First-principles data

Formula & Symmetry & System & experimental value & Theory & Remark & Result \\
\hline
Ta2Nb4As3P3 & P1 & Hf substituting for Nb (site 3 of 4), 1 in 16 & - & r2SCAN+SOC & - & density of states within about 0.4 eV of the Fermi level 0.285 states/eV per atom \\
Ca3MnGa3Ge2 & - & (10-10) film, about 12 Å thick (on the ordered crystal's own axes), with Y for the outermost Ca & - & DFT-PBEsol & - & net moment 0.38 μB/atom \\
MgTiF$_6$ (magnesium hexafluorotitanate) & R$\bar{3}$ & zirconium replacing titanium ($\mathrm{Zr_{Ti}}$), sublattice concentration 1/4 & - & r2SCAN+D3(BJ)-ATM & - & calculated widest gap near the Fermi level 5.195 eV; calculated gap between filled and empty levels 5.195 eV \\
HfSb$_2$ (hafnium diantimonide) & I4/mcm & (101) surface, film 9.0 angstroms in thickness & - & DFT-HSE06 & - & work function 4.87 eV \\
K$_2$HfTaO$_6$ & Fm$\bar{3}$m & yttrium replacing potassium ($\mathrm{Y_{K}}$), sublattice concentration 1/8 & - & DFT-HSE06 & - & density of states within about 0.4 eV of the Fermi level 0.261 states/eV per atom \\
Mg3BN3 & P63/mmc & Mn substituting for Mg (3-fold site), 1 in 24 & - & DFT-HSE06 & doubtful: it includes the strain energy of another functional's geometry & substitution energy 0.96 eV \\
Co$_2$V$_2$O$_7$ (cobalt pyrovanadate) & C2/m & (010) surface, film 8.5 angstroms in thickness & - & DFT-HSE06 & - & surface energy 0.47 J/m2 \\
CaIr$_2$Si & I4$_1$/amd & neutral calcium-site vacancy ($\mathrm{V_{Ca}}$), 32-atom supercell, elemental reference states & - & DFT-r2SCAN & - & defect formation energy 4.29 eV \\
Ti3Mn8Ga & P3m1 & Zr substituting for Ti (next to 12 Mn and 4 Ti), 1 in 9 & - & DFT-HSE06 & doubtful: the cells may differ in a second way, such as a distortion that only some of them made, so their differences needn't come from the stated change & density of states within about 0.4 eV of the Fermi level 0.563 states/eV per atom \\
CdTaCu$_4$ & F$\bar{4}$3m & - & - & DFT-PBEsol & - & volume 13.5 Å³/atom \\
BaAg$_2$SiS$_2$Te$_2$ & C2 & (100) surface, film 7.1 angstroms in thickness & - & DFT-HSE06 & - & calculated band gap 2.75 eV \\
W$_2$Ir$_9$Pd & P4/mmm & neutral iridium on the tungsten site ($\mathrm{Ir_{W}}$), 48-atom supercell, elemental reference states & - & DFT-HSE06 & doubtful: it includes the strain energy of another functional's geometry & defect formation energy 2.21 eV \\
CsAsF$_4$ (cesium tetrafluoroarsenate(III)) & C2 & (100) surface, film 15.2 angstroms in thickness & - & DFT-r2SCAN & - & surface energy 0.10 J/m2 \\
Cs$_4$TlCl$_5$ & I4 & (110) surface, film 7.6 angstroms in thickness & - & N12 & doubtful: it includes the strain energy of another functional's geometry & surface energy 0.11 J/m2 \\
NbIr$_3$ & R$\bar{3}$m & - & NbIr3 (Pm-3m): volume = 14.72 Å³/atom (diffraction) & SevenNet-0 (machine-learned potential) & - & volume 15.2 Å³/atom \\
SiS2 & - & Ga substituting for Si in a sheet, 4.17% Ga & - & DFT-HSE06 & - & electron affinity 6.79 eV \\
HfGaAl & P4/nmm & (001) surface, film 7.0 angstroms in thickness & - & optB88-vdW & - & density of states within about 0.2 eV of the Fermi level 0.885 states/eV per atom \\
ZrGe5N8 & I-4 & neutral Ge vacancy (site 2 of 2), 28-atom cell & - & DFT-r2SCAN & doubtful: the cell, or its vacuum, may be too small for this result & mean outward shift of the defect site's first shell of neighbours 0.538 Å; largest shift of a host atom 1.149 Å \\
CuZn$_2$P$_2$O$_8$ & P$\bar{1}$ & neutral oxygen-site vacancy ($\mathrm{V_{O}}$) (site 3 of 4), periodic cell with 26 atoms & - & PBEsol+DMFT & - & largest lasting moment of a d shell in the paramagnet 0.741 μB; largest instantaneous moment of a d shell 0.947 μB \\
Co$_5$Ge & Cmmm & - & - & DFT (LDA) & - & density of states within about 0.4 eV of the Fermi level 1.422 states/eV per atom; spin polarisation near the Fermi level -43.42 %; largest spin moment on one atom 1.356 μB \\
SrAuSbTe$_3$ & P2$_1$/m & - & - & DFT-PBEsol & - & lattice constant a 8.769 Å; lattice constant b 4.382 Å; lattice constant c 9.634 Å \\
Cd$_3$SSe$_2$ & Cc & (010) surface, film 19.1 angstroms in thickness & - & r2SCAN+D3(BJ)-ATM+SOC & - & ionization energy 5.96 eV \\
BaSrAu2Sn2 & Imm2 & - & - & DFT-PBEsol & - & volume 28.9 Å³/atom \\
ZrCuAl & P$\bar{6}$2m & (10$\bar{1}$0) surface, film 5.7 angstroms in thickness & - & DFT-HSE06 & - & work function 3.39 eV \\